B2 NiMn (Pm-3m) / PBEsol / volume per atom 11.8 Å3/atom [measured: volume 13.23 Å³/atom (diffraction)]
rhombohedral Al2PSb (R-3m) / BLYP / DOS(EF) 0.414 states/eV per atom
Sn3SeO6 (P-1), +1.6% biaxial strain in the (001) plane / rev-vdW-DF2 / strain energy 1.123 meV/atom / mean in-plane normal stress in the tension-positive convention 0.743 GPa
trigonal CuSb2GaTe5 (P3m1), +3.6% biaxial strain parallel to (0001) / PBE+D3(BJ) / a 4.278 Å / c 15.66 Å / crystal density 6.790 g/cc / mean distance to the closest neighbouring atom 2.924 Å / shortest center-to-vertex distance in the Te coordination polyhedron 2.783 Å / longest Te–neighbour distance in the first coordination sphere 3.139 Å
tetragonal aluminum tantalate (P-4m2) / LDA / calculated band gap Eg 3.00 eV
cubic W4GaS8 (tungsten gallium sulfide) (F-43m), -0.75% biaxial strain parallel to (001) / GFN1-xTB (tight binding) / strain energy 0.843 meV/atom / mean in-plane normal stress in the tension-positive convention -1.266 GPa
rhombohedral Al4C3 (R-3m), +3% biaxial strain in the (0001) plane / PET-OMat-S+D3(BJ) (machine-learned potential) / volume per atom 12.0 Å3/atom [measured: unstrained Al4C3 (R-3m): volume 11.42 Å³/atom (diffraction)]
SiPb (Fm-3m) / revPBE (remark: without LO-TO splitting) / ω_max(Γ) 169 cm^-1
trigonal InAlN2 (indium aluminum nitride) (P3m1) / HSE06@PBE / calculated band gap Eg 2.08 eV [measured: Al0.5In0.5N (alloy, wurtzite, P63mc): optical gap 2.56 eV (film, sputtered on sapphire, degenerate n-type 10^20-10^21 cm-3, Burstein-Moss shifted)]
CoSbO4 (I-4m2), +1.6% biaxial strain in the (100) plane, other dimensions held / PBEsol / density of states within about 0.2 eV of the Fermi energy 0.402 states/eV per atom / spin polarization ratio near the Fermi energy -55.15 % / strain energy 6.618 meV/atom / mean in-plane normal stress in the tension-positive convention 5.234 GPa
cubic Nb3VN4 (niobium vanadium nitride) (Pm-3m) / revPBE (remark: doubtful: it includes the strain energy of another functional's geometry) / ΔHf -0.83 eV atom⁻¹
tetragonal BePb4SSe4 (I4mm) / PBE / calculated band gap Eg 0.50 eV
trigonal B2NP (P-3m1) / LDA (remark: doubtful: it includes the strain energy of another functional's geometry) / ΔHf 0.97 eV atom⁻¹
1T-TiSe2 (P-3m1), at 3 GPa / PBE+D3(BJ) / a 3.430 Å / c 5.701 Å / crystal density 5.885 g/cc / mean distance to the closest neighbouring atom 2.521 Å / shortest center-to-vertex distance in the Se coordination polyhedron 2.521 Å / longest Se–neighbour distance in the first coordination sphere 2.521 Å [measured: TiSe2 (1T high-temperature phase, P-3m1) at ambient pressure: a = 3.539, c = 6.008 Å (single crystal, 300 K, synchrotron single-crystal XRD); TiSe2 (hexagonal, P-3m1) at ambient pressure: density 5.26 g/cm³]
B2 TiZn (Pm-3m) / MACE-MPA-0 (machine-learned potential) / volume per atom 15.5 Å3/atom
tetragonal Mg2ZnO3 (magnesium zinc oxide) (I4/mmm), +1.6% biaxial strain parallel to (001) / SevenNet-0 (machine-learned potential) / strain energy 3.827 meV/atom / mean in-plane normal stress in the tension-positive convention 3.804 GPa
CuPF4 (Cmmm), at 8 GPa / PBEsol / calculated band gap Eg 0.00 eV
In2PAs (P-4m2), +2.25% uniaxial strain along [001], other dimensions held / B3LYP / calculated band gap Eg 0.92 eV
cubic intermetallic ErRePt4 (F-43m) / PBEsol / density of states within about 0.2 eV of the Fermi energy 1.609 states/eV per atom / spin polarization ratio near the Fermi energy -46.21 % / largest on-site spin moment 2.687 μ_B
RuWO5 (I4mm), on the lattice of SnWO5 / HSE06 / largest on-site spin moment 2.081 μ_B
gallium selenide, sheet, +1.5% in-plane biaxial strain / PBEsol / lowest q = 0 optical phonon frequency ν_opt (minus sign if imaginary) 52.49 cm^-1
cubic perovskite lead metastannate / GW (G₀W₀@PBE) / calculated band gap Eg 2.74 eV [measured: PbSnO3 (Fd-3m): band gap 2.8 eV (powder, UV-vis diffuse reflectance)]
monoclinic Ga2PAs (Pm), Pm ordering, 56% unlike pairs / PBE / volume per atom 22.6 Å3/atom
B20 nickel monosilicide (P2_13) / r²SCAN / volume per atom 11.1 Å3/atom [measured: NiSi (Pnma): volume 12.10 Å³/atom (diffraction)]
ZrSi2-type hafnium digermanide, shear strain of +4.5% between the [010] and [001] directions / PW91 / density of states within about 0.2 eV of the Fermi energy 0.243 states/eV per atom
SnGe (F-43m) / PBE / volume per atom 30.0 Å3/atom
tetragonal Sr2MnAlO6 (strontium manganese aluminum oxide) (P4/mmm), keeping the Sr2MnFeO6 lattice / PBE / net magnetization 0.23 μ_B/atom
orthorhombic LiLaVAs2 (lithium lanthanum vanadium arsenide) (Pmmm), +3.6% (100) biaxial strain, out-of-plane dimension fixed / rSCAN / density of states within about 0.2 eV of the Fermi energy 0.563 states/eV per atom / spin polarization ratio near the Fermi energy 19.50 % / largest on-site spin moment 2.318 μ_B
MnFe2Al (I4/mmm), -0.75% biaxial strain in the (100) plane / LDA / net magnetization 0.00 μ_B/atom [measured: unstrained MnFe2Al (L2_1, Fm-3m): saturation moment per atom 0.395 μB]
rhombohedral In4PAs3 (R3m) / LAK / volume per atom 29.1 Å3/atom
rhombohedral Na2TaNbO6 (sodium tantalum niobium oxide) (R-3), under uniaxial strain of -3% in the [0001] direction / PBE / strain energy 7.644 meV/atom / uniaxial tensile stress (negative in compression) -6.369 GPa
trigonal LaYAl2O6 (lanthanum yttrium aluminum oxide) (P-3m1) / HSE06@PBE / calculated minimum direct energy gap 5.289 eV